Computed values

crystal & symmetry & theory & remark & result & lab value \\
\hline
orthorhombic As3BGaIn & Imm2, No. 44 & r²SCAN & doubtful: the gap is so narrow that the bands may be inverted & directional harmonic mean hole mass ⟨1/m_h*⟩⁻¹ 0.095 mₑ & - \\
orthorhombic LaZn & Imma, No. 74 & r²SCAN & - & formation energy -0.30 eV/atom & LaZn (Pm-3m): formation enthalpy = -60 kJ/mol, or -0.311 eV per atom (give or take 0.053, at 298 K, by solution calorimetry in tin) \\
triclinic F2OS & P1, No. 1 & r²SCAN+D3(BJ) & without LO-TO splitting & highest Γ-point phonon frequency 1263 cm⁻¹ & - \\
rhombohedral ordered MoS1.75Te0.25 & R3m, No. 160 & PBEsol & - & formation energy -0.69 eV/atom & - \\